Simulation summary

Crystal	Symmetry	Case	Functional	Remark	Result	observed
PbBr2	P-3m1	-	GLLB-SC	-	theoretical direct gap E_g,dir 4.376 eV	PbBr2 (Pnma): band gap 4.23 eV (from exciton spectrum)
Au2Cu2In3Sn	No. 25	-1% equibiaxial strain in (010)	GGA-PBE	doubtful	N(E) within ~0.2 eV of E_F 0.338 states/eV per atom; strain energy per atom 0.311 meV/atom	-
Ti3SiGe4	No. 215	-	GGA-PBE	-	theoretical E_gap 0.00 eV	-
Co2AgCu2	R-3m	-	GGA-PBEsol	-	formation energy per atom 0.17 eV/atom	-
LaNi2BiSi	No. 107	-	GGA-PBEsol	-	formation energy per atom -0.60 eV/atom	-
ordered Al0.75Ga0.25P	No. 215	+0.8% equibiaxial strain in (111)	GFN1-xTB (tight binding)	-	strain energy per atom 1.136 meV/atom; mean in-plane stress (negative in compression) 1.102 GPa	-
boron arsenate	No. 82	fixed BPO4 cell	GGA-PBEsol	-	⟨d_NN⟩ 1.506 Å; mean distance between the arsenic site and the 4 closest atoms 1.706 Å	-
ZrVF6	No. 225	-	PET-OMat-S (machine-learned potential)	-	bulk modulus K 71 GPa	-
H4MgZnO4	No. 12	[010] axis strained by +1.5%, remaining dimensions unchanged	PET-OMat-S+D3(BJ) (machine-learned potential)	without LO-TO splitting	top zone-centre optical mode 3742 cm⁻¹	-
Cr4GaInC2	No. 187	-	GGA-PBEsol	-	formation energy per atom -0.11 eV/atom	-
MgSnO2	P4mm	-	MACE-MPA-0+D3(BJ) (machine-learned potential)	-	formation energy per atom -1.93 eV/atom	-
NiCu9	No. 187	+1% uniaxial strain parallel to [11-20]	GGA-PBEsol	-	average strain perpendicular to the loading direction -0.293 %	-
wurtzite aluminum monophosphide	-	under biaxial strain of -3.6% in the (11-20) plane, other dimensions fixed	r²SCAN	-	⟨d_NN⟩ 2.306 Å; d_min(P–first shell) 2.306 Å; maximum distance from P to its first-shell neighbors 2.318 Å	-
TaCuAl2	I4/mmm	+1.12% shear strain between [100] and [001]	PET-OMat-S (machine-learned potential)	-	strain energy per atom 0.298 meV/atom; shear stress 0.562 GPa	-
ordered ZnS0.5Se0.5	No. 115	-	GW (G0W0@PBE)	-	theoretical E_gap 2.54 eV	-
TiSn3Te8	No. 164	-	r2SCAN+rVV10	doubtful: it includes the strain energy of another functional's geometry	formation energy per atom -0.27 eV/atom	-
Ru3Ni5Ge2Si2	P3m1	+0.8% biaxial strain in the (0001) plane	MACE-MPA-0 (machine-learned potential)	-	volume 12.3 Å^3/atom	-
NaSbSTe	Pmm2	at 6 GPa	r2SCAN+D3(BJ)-ATM	-	theoretical E_gap 0.00 eV	-
Cs2PdAuF6	No. 225	-	GGA-PBEsol	doubtful: it includes the strain energy of another functional's geometry	formation energy per atom -1.97 eV/atom	-
Co2CuPtAl4	No. 1	+0.8% uniaxial strain parallel to [001]	r²SCAN	-	volume 12.8 Å^3/atom	-
KCu3O2	No. 166	-	r2SCAN+D4	-	directional harmonic mean hole mass ⟨1/m_h*⟩⁻¹ 2.977 m0	-
ordered Sn0.25Si0.75O2	No. 71	-3% equibiaxial strain in (010)	GGA-PBE	-	volume 8.7 Å^3/atom	-
MoRu2Ir2Al4	No. 156	-1.5% uniaxial strain parallel to [0001]	r²SCAN	-	volume 16.8 Å^3/atom	-
TaW2MoS8	P3m1	+3% uniaxial strain along [1-100]	GFN1-xTB (tight binding)	doubtful: it relaxed to a cell whose proportions differ from the given one's by over 8%	N(E) within ~0.4 eV of E_F 0.242 states/eV per atom; strain energy per atom 7.464 meV/atom; axial stress under uniaxial loading (tensile positive) 4.510 GPa	-
YbReMnSb2	No. 156	at 2 GPa	GGA-PBE	-	volume 22.5 Å^3/atom	-
w-boron nitride	-	[0001] axis strained by +3%, remaining dimensions unchanged	LDA	without LO-TO splitting	top zone-centre optical mode 1112 cm⁻¹	unstrained BN (hexagonal, P63/mmc): highest zone-centre phonon 1370 cm⁻¹ (Lorentz oscillator parameters from literature infrared data)
Ti2N2ClBr	No. 25	-	PBEsol+U	doubtful	directional harmonic mean hole mass ⟨1/m_h*⟩⁻¹ 0.361 m0	-
Rb4Sb3Br3	No. 8	fixed K4Sb3Br3 cell	GGA-PBEsol	-	⟨d_NN⟩ 3.082 Å; mean distance between the Rb site and its first-shell neighbors 3.632 Å	-
Hf2WSiO8	No. 119	-	GGA-PBE	doubtful: a missing or small moment may come from starting with too little spin, or none	N(E) within ~0.4 eV of E_F 0.454 states/eV per atom	-
Hf2SSe2Te	No. 8	+1.2% uniaxial strain parallel to [001]	PBE+D3(BJ)	-	length of lattice vector a 25.58 Å; lattice parameter b 3.724 Å; c lattice constant 6.530 Å; density 7.396 g/cm^3; ⟨d_NN⟩ 2.657 Å; d_min(S–first shell) 2.532 Å	-
LiCr3O8	No. 58	FM ordering	r²SCAN	-	volume 11.6 Å^3/atom	-
ordered Ge0.25Si0.75O2	No. 12	+1% equibiaxial strain in (100)	revPBE+D3(BJ)	-	directional harmonic mean hole mass ⟨1/m_h*⟩⁻¹ 1.260 m0	-